DFT results

[GGA-PBEsol] Ru3IrCo3 (P3m1): lattice parameter a = 2.640 Å, lattice constant c = 28.64 Å
[r²SCAN] TiAl3-type VPd3: lattice parameter a = 3.846 Å, lattice constant c = 7.805 Å; vs observed: a = 3.847, c = 7.753 Å (D022)
[r²SCAN] Mn2Pd3 (I4/mmm) (remark: not the ground state): lattice parameter a = 3.064 Å, lattice constant c = 16.01 Å
[r²SCAN] Cu2AlBS4 (I-4): lattice parameter a = 5.123 Å, lattice constant c = 9.848 Å
[r2SCAN+D3(BJ)] P2Se (P21/m): lattice parameter a = 5.252 Å, unit-cell parameter b = 3.384 Å, lattice constant c = 7.445 Å
[r²SCAN] Ti3Rh2Pd (P4/mmm): lattice parameter a = 2.935 Å, lattice constant c = 10.44 Å, D_calc = 8.412 g/cm3, average nearest-neighbor distance ⟨dNN⟩ = 2.687 Å, separation of the closest pair of atoms = 2.640 Å
[r²SCAN] Rb2Ag4S3 (C2/m), iodine substituting for sulfur (site 3 of 3), on 1 of 12 sublattice sites: lattice parameter a = 18.45 Å, unit-cell parameter b = 4.278 Å, lattice constant c = 12.00 Å, average bond length at the dopant site (3 nearest neighbors) = 2.944 Å, relative change in volume per atom = 2.849 %
[r²SCAN] In2SnS (I-42d), antimony substituting for tin, on 1 of 8 sublattice sites: lattice parameter a = 6.249 Å, lattice constant c = 12.81 Å, average bond length at the dopant site (4 nearest neighbors) = 2.849 Å, relative change in volume per atom = 0.594 %
[r²SCAN] SnGe2Si3N8 (R3m): lattice parameter a = 5.731 Å, lattice constant c = 14.15 Å
[r2SCAN+D3(BJ)] 1T-TaS2, zirconium substituting for tantalum, 11.1% Zr-doped: lattice parameter a = 3.392 Å, lattice constant c = 5.912 Å, average bond length at the dopant site (6 nearest neighbors) = 2.533 Å, relative change in volume per atom = 1.644 %
[GGA-PBEsol] FeCo8Ni (Pm), zinc substituting for iron, on 1 of 4 sublattice sites: lattice parameter a = 2.459 Å, unit-cell parameter b = 3.987 Å, lattice constant c = 10.76 Å, average bond length at the dopant site (12 nearest neighbors) = 2.483 Å, relative change in volume per atom = 0.414 %
[r²SCAN] CuVO3 (Im-3): lattice parameter a = 7.213 Å, D_calc = 5.752 g/cm3, average nearest-neighbor distance ⟨dNN⟩ = 1.941 Å, mean Cu–neighbor distance (4 nearest neighbors) = 2.105 Å; vs observed: a = 7.248 Å (polycrystal)